formula, symmetry, case, method, remark, computed band gap [eV], measured
NaGaTe2, I4/mcm, -, HSE, -, 0.78, -
InAlAg2Te4, "I-4, no. 82", (001) in-plane biaxial strain of +0.8%, r²SCAN, -, 1.04, -
LaIn2BO6, R32, -, HSE06@PBE, -, 2.01, -
Na2S, P42/mnm, -, r²SCAN+D3(BJ), -, 2.47, -
tetragonal TiPbO3, "P4mm, no. 99", -, GW (G₀W₀@LDA), -, 3.20, -
AuAsO2, R-3m, -, r²SCAN, -, 0.43, -
SnPbO3, "Pm-3m, no. 221", lattice parameters set to PbTiO3 values, HSE, -, 4.10, "unstrained SnPbO3 (Fd-3m): band gap = 2.8 eV (powder, UV-vis diffuse reflectance)"
LaGaO3, Pm-3m, -, HSE, -, 4.69, LaGaO3 (Pnma): band gap = 4.4 eV
SnSi4, Cm, -, GGA-PBE, doubtful: so small a gap may close between the k-points, 0.04, -
rutile HfO2, -, -, PBE0@PBE, -, 6.50, HfO2 (amorphous): band gap = 5.7 eV (electron energy loss spectroscopy)
Sr4Te3Se, "Pm-3m, no. 221", -, RPBE, -, 1.83, -
cubic perovskite MgRbF3, -, -, GW (G₀W₀@PBE), -, 11.23, -
SnSi2O6, "C222, no. 21", pressurized to 12 GPa, GGA-PBEsol, -, 2.21, -
Ta2O5, Cmmm, -, mBJ, -, 3.58, Ta2O5 (orthorhombic): band gap = 4.1 eV
CaFCl, "P4/nmm, no. 129", (001) in-plane biaxial strain of +1.5%, PBEsol0, -, 7.83, -
Sb6STe8, -, two-dimensional structure, HSE03, -, 0.82, -
W3Ti3C5, "Cm, no. 8", (001) in-plane biaxial strain of +2.4%, WC, -, 0.00, -
Cu2GeSnO4, "P4mm, no. 99", -, vdW-DF-C09, -, 0.00, -
Nb2Pb4O9, "P-3m1, no. 164", -, SCAN, -, 2.61, -
Zn5Mg3Te8, "Pmm2, no. 25", "Pmm2 site ordering, fraction of unlike pairs = 58%", r²SCAN, -, 2.13, -
MgMnO2, P3m1, -, DFT-LDA, -, 0.00, -
CrLiAsCl, "P3m1, no. 156", -, GGA-PBE, -, 0.80, -
Al2AgPd4Li, "R-3m, no. 166", -, r²SCAN+rVV10, -, 0.00, -
Sn2ZrS6, -, "sheet, on the lattice of Sn2GeS6", DFT-LDA, -, 0.71, -